Simulation summary

Calculations on hcp Pt in P63/mmc with EAM (force field) yield an atomic volume of 15.1 Å³ per atom. Experimentally, Pt (Fm-3m) has a volume of 15.09 Å³/atom (diffraction).
Calculations on orthorhombic W₂SeTe₃ in Imm2 (Imm2 configuration, 36% heteroatomic pairs) with DFT-LDA yield an atomic volume of 23.3 Å³ per atom.
With r²SCAN, we obtain for cubic Y₄As₂Te₃ in P4̄3m an atomic volume of 38.1 Å³ per atom.
Calculations on antifluorite Rb₂S (pressure: 6 GPa) with GGA-PBE yield an atomic volume of 31.9 Å³ per atom. Measurements on Rb2S (Fm-3m) at ambient pressure find a volume of 37.31 Å³/atom (diffraction).
Calculations on rhombohedral PbCdTe₂ in R3̄m ((0001) plane strained biaxially by +1.5%) with PET-OMat-S (machine-learned potential) yield an atomic volume of 32.5 Å³ per atom.
Calculations on Na3LiNb4O12 in C2 (-1.5% biaxial strain in the (001) plane) with r²SCAN yield an atomic volume of 13.1 Å³ per atom.
With SCAN, we obtain for paraelectric LiNbO₃ (uniaxial strain ∥ [11̄00]: +3%) an atomic volume of 11.0 Å³ per atom. Experimentally, unstrained LiNbO3 (R-3c) has a volume of 10.29 Å³/atom (diffraction).
With PET-MAD-S 1.6 (machine-learned potential), we obtain for hexagonal CdS in P6₃mc (pressure: 12 GPa) an atomic volume of 21.9 Å³ per atom. When CdS (F-43m) at ambient pressure is measured, the volume is 24.81 Å³/atom (diffraction).
Calculations on monoclinic Sc₂GeSiO₇ in Cm ((010) plane strained biaxially by +2.4%) with PET-OMAD-S (machine-learned potential) yield an atomic volume of 12.2 Å³ per atom.
Calculations on SnSi7 in P-43m (+1% biaxial strain in the (001) plane) with MS2 yield an atomic volume of 21.9 Å³ per atom.
With PW91, we obtain for tetragonal LaTaO₄ in P4̄m2 an atomic volume of 12.8 Å³ per atom. Experimentally, LaTaO4 (Cmc21) has a volume of 13.63 Å³/atom (diffraction).
Calculations on rhombohedral PbCaF₄ in R3̄m with GGA-PBE yield an atomic volume of 16.0 Å³ per atom.
With GGA-PBE, we obtain for monoclinic Ta₃Se₄ in C2/m an atomic volume of 19.9 Å³ per atom.
With GGA-PBEsol, we obtain for rhombohedral Ag₃AsS₃ in R3c (uniaxial strain ∥ [0001]: +3%) an atomic volume of 20.6 Å³ per atom. Experiment gives unstrained Ag3AsS3 (R3c) a volume of 20.83 Å³/atom (35 K, diffraction).
Calculations on cubic BaF₂ with GGA-PBEsol yield an atomic volume of 19.5 Å³ per atom. As measured, BaF2 (Fm-3m) has a volume of 19.86 Å³/atom (diffraction).
Calculations on Mg2ZnO3 in P-3m1 with GGA-PBE yield an atomic volume of 9.8 Å³ per atom.
Calculations on trigonal Cd₄S₃Se in P3m1 with PET-MAD-S 1.6 (machine-learned potential) yield an atomic volume of 26.2 Å³ per atom.
Calculations on trigonal In₄SeS₃ in P3m1 with r²SCAN+D3(BJ) yield an atomic volume of 27.2 Å³ per atom.
With GGA-PBEsol, we obtain for monoclinic ZnCdSc₄Se₈ in C2 an atomic volume of 27.8 Å³ per atom.
With r²SCAN, we obtain for rhombohedral AgBiO₂ in R3̄m an atomic volume of 18.4 Å³ per atom.
Calculations on tetragonal PbTiO₃ (pressure: 16 GPa) with GGA-PBEsol yield an atomic volume of 11.3 Å³ per atom. Measurements on PbTiO3 (P4mm) at ambient pressure find a volume of 12.68 Å³/atom (298 K, diffraction).
With GFN1-xTB (tight binding), we obtain for SnSi5 in Imm2 (at 1 GPa) an atomic volume of 23.0 Å³ per atom.
Calculations on cubic Zr₃Cu₂Zn in Fd3̄m (pressure: 6 GPa) with PET-MAD-S 1.6 (machine-learned potential) yield an atomic volume of 16.5 Å³ per atom.
With DFT-LDA, we obtain for 2H-WSe₂ in P6₃/mmc ((0001) plane strained biaxially by -1.2%) an atomic volume of 19.3 Å³ per atom. As measured, unstrained WSe2 (P63/mmc) has a volume of 20.15 Å³/atom (diffraction).